Computed values

## kesterite-type Cu2MnSnS4, on the lattice of Cu2MgSnS4
HSE06 results
total magnetic moment per atom: 0.62 μ_B/atom
measured: unstrained Cu2MnSnS4 (I-42m): saturation moment per atom = 0.5875 μB (in a saturating field, 1.4 K, vibrating-sample magnetometry)

## WMnMoAl [F-43m], on the lattice of WMnFeAl
AM05+SOC results
total magnetic moment per atom: 0.00 μ_B/atom

## BaInFeF6 [P3m1]
r²SCAN results
total magnetic moment per atom: 0.56 μ_B/atom

## tulameenite (FePt2Cu)
LDA (VWN) results
total magnetic moment per atom: 0.86 μ_B/atom